First-principles data

According to r2SCAN, full-Heusler MgPd₂Sb has an incompressibility of 118 GPa.
According to the Bethe-Salpeter equation (on r2SCAN's bands), TmCoO₃ [Pnma, #62] has a Bethe-Salpeter binding energy E_b of the first singlet exciton of 0.662 eV, a ΔE_ST of 510.6 meV and a splitting between the lowest singlet and the first non-dark singlet of 587 meV.
According to r2SCAN, with independent particles, Ti2WGa [P4/mmm] has an Im(ñ) of the film at 193 nm of 2.78, a real part of the film's complex refractive index at 193 nm of 1.31 and a thickness for OD 3 at 193 nm of 39 nm.
At the HSE06+D3 level, CdGaPS [R3m, #160] shows a calculated minimum direct band gap of 2.33 eV, a ρ_calc of 4.67 g/cm^3 and a signed distance to the hull of all other phases (positive above) of 37 meV atom⁻¹.
At the r2SCAN level, the (011) surface of PTeO5 [Pnma] shows a VBM depth below vacuum of 8.91 eV.
At the r2SCAN level, PbLu2Se4 [Pnma] shows a net spin moment of 0.00 μ_B/atom.
At the r2SCAN level, Sc₂S [R3̄m, #166] shows a net spin moment of 0.00 μ_B/atom.
According to r2SCAN, SrAg2GeS4 [I-42m] has a calculated minimum direct band gap of 1.26 eV.
At the PBEsol, with HSE06's band energies level, InSiO₃ [P3̄1m, #162] shows an electron weighted mobility μ_w (mobility × DOS mass^(3/2)) of 36 cm²/Vs and a μ_e along c of 210 cm²/Vs.
According to r2SCAN+rVV10, Ti₄CN₃ [R3̄m, #166] has a ρ_calc of 5.31 g/cm^3, a signed distance to the hull of all other phases (positive above) of 11 meV atom⁻¹, an atomization energy per atom of 7.01 eV/atom and a D(E_F) of 0.34 per eV per atom.
According to r2SCAN, ZrTaSb [Pnma] has a net spin moment of 0.00 μ_B/atom.
According to r2SCAN, BaAlF5 [P212121] has a net spin moment of 0.00 μ_B/atom.
At the r2SCAN level, monoclinic Y₂MoO₆ shows a calculated Kane energy at the minimum direct band gap of 0.00 eV.
In the lab, KTbSe4 (P4/nbm) shows a band gap of 1.65 eV (UV-vis reflectance). According to HSE06, KTbSe₄ [P4/nbm, #125] (remark: 4f levels left out) has a calculated E_g of 1.24 eV.
According to r2SCAN, In6WO12 [R-3] has a ρ_calc of 7.55 g/cm^3, a signed distance to the hull of all other phases (positive above) of 7 meV atom⁻¹ and an atomization energy per atom of 4.91 eV/atom.
According to r2SCAN, La₂Sc₂O₅ [Imma, #74] has a cell volume per atom of 14.6 Å³/atom.
At the derived from AMSET without the carriers' screening of phonons (r2SCAN's bands fitted to HSE06's, with spin-orbit coupling), and from the phonons' Boltzmann equation (r2SCAN+rVV10) level, Mg₃In₂Se₆ [R3̄m, #166] (temperature: 300) shows a maximum n-type thermoelectric figure of merit at 600 K (κ_L scaled from 300 K) of 0.079.
According to r2SCAN0, K₃Sc(BO₃)₂ [Pnnm, #58] has a cell volume per atom of 13.3 Å³/atom.
Experiment gives Fe2O3 (corundum-type alpha, R-3c) a highest zone-centre phonon of 614 cm⁻¹ (powder, Raman). According to r2SCAN+U, Rh2O3(II)-type Fe₂O₃ (remark: without LO-TO splitting) has a highest optical phonon frequency at Γ of 663 cm⁻¹.
At the phonons alone in PBEsol, at 300 K level, Lu₆Te₂S [P2₁/c, #14] shows an electron mean free path λ (300 K) of 2.1 nm.
According to r2SCAN, Fe₂Pt₅ [C2/c, #15] has a site magnetic moment (max.) of 3.44 μ_B, a magnetisation μ_0M of 0.96 T, a Fermi-level spin polarization magnitude of 57 % and a min(E_non-FM) − E_FM of 52 meV per magnetic atom.
According to r2SCAN, Y₂MgIr₂ [Immm, #71] has a root mean square Fermi velocity of 4.68 10⁵ m/s.
According to r2SCAN, Zr₆P₂N [P6̄2m, #189] has a net spin moment of 0.00 μ_B/atom.
According to r2SCAN, from the optical spectrum, Ca₃Pt₄Al₇ [C2/m, #12] has a Drude plasma frequency of 3.87 eV.